Computed values

tetragonal rutile tin(IV) oxide (at 12 GPa) was studied in revPBE+D3, where its atomic volume equals 12 A^3/atom. As measured, SnO2 (P42/mnm) at ambient pressure has a volume of 11.92 Å³/atom (diffraction).
Within PBE+D3, calcium magnesium dioxide [P4/mmm, #123] is found to have an atomic volume of 12 A^3/atom.
zinc-blende indium monophosphide (+2% biaxial strain in the (110) plane) was studied in MACE-MPA-0 (machine-learned potential), where its atomic volume equals 27 A^3/atom. As measured, unstrained InP (F-43m) has a volume of 25.03 Å³/atom (diffraction).
Within LDA, ordered Mg0.5Zn0.5Se [R3m, #160] is found to have an atomic volume of 24 A^3/atom.
zinc-blende ZnS was studied in PET-OMAD-S (machine-learned potential), where its atomic volume equals 19 A^3/atom. In the lab, ZnS (F-43m) shows a volume of 19.09 Å³/atom (diffraction).
Within PET-OMAD-S (machine-learned potential), zinc aluminum selenide [I-4, #82] is found to have an atomic volume of 24 A^3/atom. Experiment gives it a volume of 23.58 Å³/atom (diffraction).
CuAu-ordered In0.5Ga0.5P (-1% biaxial strain in the (001) plane) was studied in AM05, where its atomic volume equals 22 A^3/atom.
Within r2SCAN, TiNb2Al [P4/mmm, #123] is found to have an atomic volume of 17 A^3/atom.
cubic SrF2 [Fm-3m] (-2.4% biaxial strain in the (001) plane) was studied in PBE+D3(BJ), where its atomic volume equals 16 A^3/atom. In experiments on unstrained SrF2 (Fm-3m), the volume is 16.26 Å³/atom (diffraction).
Cu2MoRu [P4/mmm, #123] was studied in PBE, where its atomic volume equals 13 A^3/atom.
Ti2RuCu [P4mm, #99] was studied in PBEsol, where its atomic volume equals 14 A^3/atom.
Within LDA, marcasite FeS2 [Pnnm] is found to have an atomic volume of 13 A^3/atom. Measurements on it find a volume of 13.61 Å³/atom (diffraction).
NaCl-type caesium hydride was studied in PBEsol, where its atomic volume equals 31 A^3/atom. As measured, CsH (Fm-3m) has a volume of 32.40 Å³/atom (diffraction).
ScAuGe [P6_3mc, #186] (-4.5% biaxial strain in the (0001) plane) was studied in PBE, where its atomic volume equals 18 A^3/atom. In experiments on unstrained ScAuGe (P63mc), the volume is 18.34 Å³/atom (diffraction).
cadmium diarsenide [I4_122, #98] (at 1 GPa) was studied in PBEsol, where its atomic volume equals 24 A^3/atom.
Within PBE, NiAs-type PtSn is found to have an atomic volume of 21 A^3/atom. Measurements on it find a volume of 19.81 Å³/atom (diffraction).
Within PET-OMAD-S (machine-learned potential), w-aluminium nitride (+2.4% biaxial strain in the (0001) plane) is found to have an atomic volume of 11 A^3/atom. When unstrained AlN (P63mc) is measured, the volume is 10.43 Å³/atom (diffraction).
fluorite-type strontium dichloride (-0.5% biaxial strain in the (110) plane) was studied in PBE+D3(BJ), where its atomic volume equals 28 A^3/atom. In the lab, unstrained SrCl2 (Fm-3m) shows a volume of 28.30 Å³/atom (diffraction).
ordered AlSb0.5As0.5 [P-4m2, #115] was studied in LDA, where its atomic volume equals 25 A^3/atom.
Within SevenNet-0 (machine-learned potential), cooperite (platinous sulfide) (+0.5% uniaxial strain along [001]) is found to have an atomic volume of 19 A^3/atom. In experiments on unstrained PtS (P42/mmc), the volume is 18.36 Å³/atom (diffraction).
Within r2SCAN, LiAg [P4/mmm, #123] (1 + 1 superlattice) is found to have an atomic volume of 15 A^3/atom. In the lab, LiAg (Pm-3m) shows a volume of 15.90 Å³/atom (diffraction).
MgZn2O3 [I-4m2, #119] was studied in PBEsol, where its atomic volume equals 12 A^3/atom.
Within PBE, Mo3Ti [Pm-3n] is found to have an atomic volume of 16 A^3/atom.
Within PBEsol, antifluorite dilithium sulfide is found to have an atomic volume of 15 A^3/atom. Measurements on Li2S (Fm-3m) find a volume of 15.62 Å³/atom (diffraction).